With DFT (LDA), we obtain for the (001) surface plane of monoclinic CsSnCl3 (7.7 Å film) an electron affinity χ of 3.37 eV. Experimentally, CsSnCl3 (Pm-3m) has an electron affinity of 3.47 eV (film, IPES aligned with DFT DOS).
With r2SCAN+SOC, we obtain for a Sr substitutional on Pa in tetragonal PaP2 in P4/nmm (1 in 8) (remark: doubtful) a N(E) within ~0.4 eV of E_F of 0.640 states/eV per atom.
Calculations on a P substitutional on As in hexagonal Sc10Sb3As3 in P-62m (1 in 6) with DFT-r2SCAN yield a substitution energy of 0.00 eV.
With DFT-PBEsol, we obtain for monoclinic ThTlTe2Br in P2_1/m a calculated min. direct gap of 1.394 eV.
Calculations on monoclinic YSc2Hf3C3N3 in Cm with TM (remark: doubtful: it includes the strain energy of another functional's geometry) yield a formation energy per atom of -1.40 eV per atom.
With PBE0-1/3, we obtain for a Ti substitutional on Cu in tetragonal CuAlTe2 in I-42d (1 in 8) (remark: doubtful) a calculated largest E_g near the Fermi energy of 1.492 eV and a calculated energy of the lowest unoccupied state relative to the highest occupied state of 1.492 eV. In the lab, undoped CuAlTe2 (I-42d) shows a band gap of 2.18 eV (single crystal, 80 K, absorption edge from transmission and reflection).
Calculations on a neutral Lu vacancy in Ra2LuMoO6 in Fm-3m (40-atom cell, from the pure elements) with DFT-HSE06 (remark: doubtful: it includes the strain energy of another functional's geometry) yield a ΔE_f of 4.09 eV.
Calculations on monoclinic Hf4Ta2Al3C3 in C2/c with DFT-r2SCAN yield an a of 9.608 Å, a b of 5.548 Å and a lattice parameter c of 14.44 Å.
With DFT (LDA), we obtain for a Hg substitutional on Ga (site 2 of 4) in trigonal Ga4Al4TeSe7 in P3m1 (1 in 16) a calculated largest E_g near the Fermi energy of 0.675 eV and a calculated energy of the lowest unoccupied state relative to the highest occupied state of 0.000 eV.
Calculations on the (100) surface plane of tetragonal W3Mo in P4/nmm (9.4 Å film) with DFT-HSE06 yield a calculated band-gap energy of 0.00 eV.
With DFT-r2SCAN, we obtain for Ru substituting for Co in LaCoC2 in Amm2 (1 in 8) an a of 3.962 Å, a b of 4.554 Å, a lattice parameter c of 6.131 Å, a ⟨d⟩ from the doped site to its 4 NNs of 2.085 Å and a change in average atomic volume of 1.573 %.
With DFT-r2SCAN, we obtain for tetragonal YCu2O4 in I4_1/a a formation energy per atom of -1.94 eV per atom.
Calculations on a Bi substitutional on Ge in orthorhombic perovskite ZnGeO3 (1 in 8) with HLE17 (remark: doubtful: the k-mesh, or the interpolation on it, may be too coarse) yield a total spin moment per cell of 0.925 Bohr magnetons.
Calculations on LaSnO2Br in Fmm2 with DFT-r2SCAN yield a formation energy per atom of -2.55 eV per atom.
Calculations on the (11-20) surface plane of hexagonal ScPo in P6_3/mmc (8.0 Å film) with DFT-PBEsol yield a N(E) within ~0.2 eV of E_F of 0.928 states/eV per atom.
Calculations on neutral H in an interstitial position in tetragonal YCo4Ga8 in I4/mmm (26-atom cell) with DFT (LDA) yield a N(E) within ~0.4 eV of E_F of 0.654 states/eV per atom.